Simulation summary

Crystal & Space group & Case & Functional & Result & experiment \\
\hline
YTaO4 & P21, monoclinic & - & MACE-MPA-0 (machine-learned potential) & energy of formation -3.35 eV/atom & YTaO4 (M' monoclinic, P2/c): formation enthalpy = -2067 kJ/mol (powder, 298 K, oxide melt solution calorimetry with literature oxide enthalpies) \\
alpha-Sn & Fd-3m, cubic & (110) face, 7.1 Å slab, dangling bonds saturated with H & PET-OMat-S (machine-learned potential) & surface energy relative to the bulk and H2 molecules 0.402 J/m² & - \\